Computed values

CaAl2O4 (P21/m), Ce substituting for Ca, 1 in 4 | MVS | calculated width of the largest electronic gap close to EF: 4.506 eV | calculated HOMO-LUMO energy gap ΔEHL: 0.037 eV
magnesium tetraboride (Pnma, no. 62) | TM | calculated width of the largest electronic gap close to EF: 0.330 eV | calculated HOMO-LUMO energy gap ΔEHL: 0.330 eV
HfSn₃O₈ (Immm, no. 71), neutral H interstitial (Hᵢ), 24 atoms per supercell | HSE06 hybrid DFT | calculated width of the largest electronic gap close to EF: 3.312 eV | calculated HOMO-LUMO energy gap ΔEHL: 0.000 eV
RaGa₂SiSe₆ (P1, no. 1), neutral Se vacancy (V_Se) (site 2 of 6), 30 atoms per supercell | HSEsol | calculated width of the largest electronic gap close to EF: 2.948 eV | calculated HOMO-LUMO energy gap ΔEHL: 2.948 eV
SrZrGeO5 (C2/c), Sn substituting for Zr, 1 in 4 | r2SCAN meta-GGA | calculated width of the largest electronic gap close to EF: 4.326 eV | calculated HOMO-LUMO energy gap ΔEHL: 4.326 eV
scheelite-type calcium molybdate, Ta substitutional on Ca (Ta_Ca), 1-in-4 replacement | HSE06 hybrid DFT | calculated width of the largest electronic gap close to EF: 1.853 eV | calculated HOMO-LUMO energy gap ΔEHL: 0.691 eV | net spin magnetic moment per cell: 2.991 μB | largest on-site spin moment: 0.837 μB; vs measured: undoped CaMoO4 (I41/a): band gap = 3.87 eV (powder, optical band gap)
SrCa₂ZnO₄ (Cmcm, no. 63), Ga substitutional on Zn (Ga_Zn), doped with 25% gallium | HSE06 hybrid DFT | calculated width of the largest electronic gap close to EF: 4.093 eV | calculated HOMO-LUMO energy gap ΔEHL: 0.000 eV
InAl₄P₅ (I4̄m2, no. 119), Sn substitutional on In (Sn_In), 1-in-5 replacement | DFT (PBEsol) | calculated width of the largest electronic gap close to EF: 1.421 eV | calculated HOMO-LUMO energy gap ΔEHL: 0.000 eV
Ba₂LaRuO₆ (P1̄, no. 2), Ra substitutional on La (Ra_La), 1-in-4 replacement | HSE06 hybrid DFT (remark: not the ground state; doubtful: the cell isn't fully relaxed) | calculated width of the largest electronic gap close to EF: 0.638 eV | calculated HOMO-LUMO energy gap ΔEHL: 0.261 eV | net spin magnetic moment per cell: 11 μB | largest on-site spin moment: 1.788 μB
NiTa2O6 (P42/mnm), V substituting for Ni, 1 in 4 | r²SCAN+rVV10 | calculated width of the largest electronic gap close to EF: 1.752 eV | calculated HOMO-LUMO energy gap ΔEHL: 0.000 eV
Al₃B₅N₅P₃ (Cm, no. 8), neutral B interstitial (Bᵢ), 32 atoms per supercell | HSE06+D3(BJ) | calculated width of the largest electronic gap close to EF: 1.471 eV | calculated HOMO-LUMO energy gap ΔEHL: 0.465 eV | net spin magnetic moment per cell: 1 μB | largest on-site spin moment: 0.244 μB
SiGe (C2, no. 5) | AM05 | calculated width of the largest electronic gap close to EF: 0.497 eV | calculated HOMO-LUMO energy gap ΔEHL: 0.497 eV; vs measured: Si0.5Ge0.5 (alloy, amorphous): optical gap = 1.43 eV (film, hydrogenated a-Si,Ge:H, about 50 at.% Ge, magnetron sputtered, Tauc plot)
Sr₄N₂BrI (R3̄m, no. 166), neutral Sr interstitial (Srᵢ), 32 atoms per supercell | HSE06 hybrid DFT | calculated width of the largest electronic gap close to EF: 1.923 eV | calculated HOMO-LUMO energy gap ΔEHL: 0.030 eV | net spin magnetic moment per cell: 2 μB | largest on-site spin moment: 0.210 μB
kesterite Cu₂ZnGeTe₄ | mBEEF | calculated width of the largest electronic gap close to EF: 0.414 eV | calculated HOMO-LUMO energy gap ΔEHL: 0.056 eV
Ga₄BP₅ (R3m, no. 160), neutral P vacancy (V_P) (site 1 of 5), 40 atoms per supercell | DD-RSH-CAM | calculated width of the largest electronic gap close to EF: 0.591 eV | calculated HOMO-LUMO energy gap ΔEHL: 0.591 eV | net spin magnetic moment per cell: 1 μB | largest on-site spin moment: 0.271 μB
β-lead dioxide, Sn substitutional on Pb (Sn_Pb), 1-in-8 replacement | HSE06 hybrid DFT | calculated width of the largest electronic gap close to EF: 0.558 eV | calculated HOMO-LUMO energy gap ΔEHL: 0.558 eV; vs measured: undoped PbO2 (β, P42/mnm): optical gap = 1.7 eV
cobalt metaborate (C2/c, no. 15) | HSE06 hybrid DFT (remark: not the ground state) | calculated width of the largest electronic gap close to EF: 3.959 eV | calculated HOMO-LUMO energy gap ΔEHL: 3.959 eV | largest on-site spin moment: 2.710 μB
magnesium acetylide (P4₂/mnm, no. 136) | DD-PBE0 | calculated width of the largest electronic gap close to EF: 4.581 eV | calculated HOMO-LUMO energy gap ΔEHL: 4.581 eV
AgAlSnSe₄ (Imma, no. 74), P substitutional on Se (P_Se) (next to 1 Ag, 2 Al and 1 Sn), 1-in-16 replacement | HSE06 hybrid DFT | calculated width of the largest electronic gap close to EF: 0.404 eV | calculated HOMO-LUMO energy gap ΔEHL: 0.000 eV; vs measured: undoped AgAlSnSe4 (tetragonal): band gap = 1.85 eV
SrLaCuTe₃ (P1̄, no. 2), neutral Sr vacancy (V_Sr), 36 atoms per supercell | HSE06 hybrid DFT | calculated width of the largest electronic gap close to EF: 1.083 eV | calculated HOMO-LUMO energy gap ΔEHL: 0.000 eV
chalcopyrite CuBS₂, Br substitutional on S (Br_S), 1-in-16 replacement | HSE06 hybrid DFT (remark: doubtful: a hybrid seldom loses a moment, so this one has probably kept a false state from its start) | calculated width of the largest electronic gap close to EF: 1.635 eV | calculated HOMO-LUMO energy gap ΔEHL: 0.000 eV | net spin magnetic moment per cell: 0.000 μB | largest on-site spin moment: 0.000 μB; vs measured: CuBS2 (I-42d): optical gap = 3.61 eV (at an unstated temperature, by diffuse reflectance, on a powder)
In₂Ga₂Al₃N₇ (R3m, no. 160) | r²SCANh | calculated width of the largest electronic gap close to EF: 1.847 eV | calculated HOMO-LUMO energy gap ΔEHL: 1.847 eV
Ba₂SeTe (Pmmn, no. 59) | HSE06 hybrid DFT | calculated width of the largest electronic gap close to EF: 2.402 eV | calculated HOMO-LUMO energy gap ΔEHL: 2.402 eV
fergusonite yttrium niobate, Lu substitutional on Nb (Lu_Nb), 1-in-4 replacement | r2SCAN meta-GGA | calculated width of the largest electronic gap close to EF: 3.127 eV | calculated HOMO-LUMO energy gap ΔEHL: 0.713 eV; vs measured: YNbO4 (C2/c): optical gap = 4.4 eV (at an unstated temperature, from Tauc plots of transmittance, on a single crystal)